Computed values

| formula | symmetry | case | observed | theory | theoretical minimum vertical band gap [eV] |
|---|---|---|---|---|---|
| rhombohedral YOF | R-3m, No. 166 | at p = 5 GPa | YOF (R-3m) at ambient pressure: band gap = 7.2 eV (powder) | DFT (PBE) | 5.124 |